Calculated properties

Compound, Space group, Functional, Result, experiment
Na3La3SnGe2, Pmc21, DFT-r2SCAN, bulk modulus 45 GPa, -
Cd(OH)2, Cmc21, r2SCAN+D3, volume 10.3 Å³/atom, Cd(OH)2 (Cm): volume 9.85 Å³/atom (diffraction)